formula & space group & theory & volume [Å³/atom] & lab value \\
\hline
double perovskite barium iron molybdate & Fm-3m & DFT-PBEsol & 13.0 & volume = 13.13 Å³/atom (diffraction) \\
zinc blende aluminum phosphide & - & PBE+D3(BJ) & 20.3 & - \\